At the PET-OMat-S (machine-learned potential) level, V$_{2}$TaSiC$_{4}$ [P3m1, trigonal] (+1% biaxial strain in the (10-10) plane) (remark: without LO-TO splitting) shows a maximum zone-center phonon frequency (no LO-TO splitting) of 716 cm-1.
At the DFT (PBEsol) level, MnTaBa$_{2}$O$_{6}$ [Fm$\bar{3}$m, cubic] (remark: not the ground state; without LO-TO splitting) shows a maximum zone-center phonon frequency (no LO-TO splitting) of 766 cm-1.
At the r2SCAN+D3(BJ) level, ZnCaAsI [R$\bar{3}$m, rhombohedral] (remark: without LO-TO splitting) shows a maximum zone-center phonon frequency (no LO-TO splitting) of 257 cm-1.
At the HSE06 hybrid DFT level, pyrite-type SnO$_{2}$ (+0.5% uniaxial strain along [111]) (remark: without LO-TO splitting) shows a maximum zone-center phonon frequency (no LO-TO splitting) of 668 cm-1. As measured, unstrained SnO2 (rutile, P42/mnm) has a highest zone-centre phonon of 777 cm⁻¹ (single crystal, B2g mode).
At the DFT (PBEsol) level, B$_{3}$N$_{2}$P [I$\bar{4}$m2, tetragonal] (at 20 GPa) (remark: without LO-TO splitting) shows a maximum zone-center phonon frequency (no LO-TO splitting) of 1099 cm-1.
According to LC-ωPBE, Mg$_{3}$RbCs$_{2}$H$_{9}$ [R$\bar{3}$m, rhombohedral] (remark: without LO-TO splitting) has a maximum zone-center phonon frequency (no LO-TO splitting) of 1295 cm-1.
At the DFT (PBEsol) level, NbW$_{3}$ [Cmcm, orthorhombic] (remark: without LO-TO splitting) shows a maximum zone-center phonon frequency (no LO-TO splitting) of 263 cm-1.
According to r2SCAN meta-GGA, RhIrMo$_{2}$ [P4/mmm, tetragonal] (remark: without LO-TO splitting) has a maximum zone-center phonon frequency (no LO-TO splitting) of 202 cm-1.
At the SevenNet-l3i5 (machine-learned potential) level, LiO$_{8}$ [F222, orthorhombic] (remark: without LO-TO splitting) shows a maximum zone-center phonon frequency (no LO-TO splitting) of 1452 cm-1.
According to r2SCAN+D3(BJ), ZrSe2 [R-3m] (remark: without LO-TO splitting) has a maximum zone-center phonon frequency (no LO-TO splitting) of 265 cm-1.
At the r2SCAN meta-GGA level, SnSrS$_{3}$ [Pnma, orthorhombic] (on the lattice of CaSnS3) (remark: without LO-TO splitting) shows a maximum zone-center phonon frequency (no LO-TO splitting) of 363 cm-1.
According to DFT (PBEsol), zinc-blende MgSe [F$\bar{4}$3m, cubic] (at 1 GPa) (remark: without LO-TO splitting) has a maximum zone-center phonon frequency (no LO-TO splitting) of 279 cm-1.
At the r2SCAN meta-GGA level, ZnNaSH [R$\bar{3}$m, rhombohedral] (remark: without LO-TO splitting) shows a maximum zone-center phonon frequency (no LO-TO splitting) of 1667 cm-1.
According to DFT (PBEsol), Y3Co2Ga [P4/mmm] (-2.25% biaxial strain in the (001) plane, other dimensions held) (remark: without LO-TO splitting) has a maximum zone-center phonon frequency (no LO-TO splitting) of 210 cm-1.
At the MACE-MPA-0 (machine-learned potential) level, ZrLa$_{2}$MgO$_{6}$ [R$\bar{3}$, rhombohedral] (remark: without LO-TO splitting) shows a maximum zone-center phonon frequency (no LO-TO splitting) of 669 cm-1.
At the HSE06 hybrid DFT level, HgPb$_{3}$S$_{2}$Se$_{2}$ [R3m, rhombohedral] (remark: without LO-TO splitting) shows a maximum zone-center phonon frequency (no LO-TO splitting) of 229 cm-1.
According to r2SCAN meta-GGA, perovskite ZnKF$_{3}$ [Pm$\bar{3}$m, cubic] (remark: without LO-TO splitting) has a maximum zone-center phonon frequency (no LO-TO splitting) of 426 cm-1. As measured, ZnKF3 (Pm-3m) has a highest zone-centre phonon of 408.1 cm⁻¹ (single crystal, infrared reflectivity at room temperature).
At the DFT (PBEsol) level, Fe$_{4}$Ca$_{2}$B$_{4}$ON [Cmmm, orthorhombic] (remark: without LO-TO splitting) shows a maximum zone-center phonon frequency (no LO-TO splitting) of 1250 cm-1.
According to r2SCAN meta-GGA, CoRhBaAs$_{2}$ [I$\bar{4}$m2, tetragonal] (remark: without LO-TO splitting) has a maximum zone-center phonon frequency (no LO-TO splitting) of 272 cm-1.
According to DFT (PBEsol), SnRh$_{2}$Li [Fm$\bar{3}$m, cubic] (remark: without LO-TO splitting) has a maximum zone-center phonon frequency (no LO-TO splitting) of 405 cm-1.
According to EAM (force field), Pd$_{4}$TaW [P4/mmm, tetragonal] (remark: doubtful: it relaxed to a cell whose proportions differ from the given one's by over 8%; without LO-TO splitting) has a maximum zone-center phonon frequency (no LO-TO splitting) of 184 cm-1.
At the DFT (PBEsol) level, Zn$_{3}$Pb$_{3}$SeTe$_{5}$ [P3m1, trigonal] (at 1.5 GPa) (remark: without LO-TO splitting) shows a maximum zone-center phonon frequency (no LO-TO splitting) of 203 cm-1.
At the DFT (PBEsol) level, InGaAl4P2As4 [Cm] (+2% biaxial strain in the (100) plane) (remark: without LO-TO splitting) shows a maximum zone-center phonon frequency (no LO-TO splitting) of 408 cm-1.
At the MACE-MPA-0 (machine-learned potential) level, LaZr3 [Pmm2] (remark: without LO-TO splitting) shows a maximum zone-center phonon frequency (no LO-TO splitting) of 110 cm-1.
According to HSE06+D3(BJ), Sn$_{2}$TiSe$_{6}$ [P$\bar{3}$1m, trigonal] (remark: without LO-TO splitting) has a maximum zone-center phonon frequency (no LO-TO splitting) of 285 cm-1.
At the MACE-MPA-0+D3(BJ) (machine-learned potential) level, CaSbNO$_{2}$ [Ima2, orthorhombic] (remark: without LO-TO splitting) shows a maximum zone-center phonon frequency (no LO-TO splitting) of 840 cm-1.
According to MACE-MPA-0 (machine-learned potential), ZnHg$_{3}$SnS$_{5}$ [R3m, rhombohedral] (remark: without LO-TO splitting) has a maximum zone-center phonon frequency (no LO-TO splitting) of 292 cm-1.
At the PET-OMat-S (machine-learned potential) level, ZrPdGe [P-6m2] (remark: without LO-TO splitting) shows a maximum zone-center phonon frequency (no LO-TO splitting) of 231 cm-1.
At the HSE06 hybrid DFT level, TiTaCu [P4/nmm] (remark: without LO-TO splitting) shows a maximum zone-center phonon frequency (no LO-TO splitting) of 256 cm-1.
At the MACE-MPA-0 (machine-learned potential) level, GaCuNiLa [R3m, rhombohedral] (-3% uniaxial strain along [1-100]) (remark: without LO-TO splitting) shows a maximum zone-center phonon frequency (no LO-TO splitting) of 220 cm-1.
At the HSE06 hybrid DFT level, SiC [C2/m, monoclinic] (-3.6% uniaxial strain along [100]) (remark: without LO-TO splitting) shows a maximum zone-center phonon frequency (no LO-TO splitting) of 1056 cm-1. In the lab, unstrained SiC (3-layer polytype, F-43m) shows a highest zone-centre phonon of 795 cm⁻¹ (Raman).
At the rev-vdW-DF2 level, In$_{3}$BN$_{4}$ [P$\bar{4}$3m, cubic] (remark: without LO-TO splitting) shows a maximum zone-center phonon frequency (no LO-TO splitting) of 661 cm-1.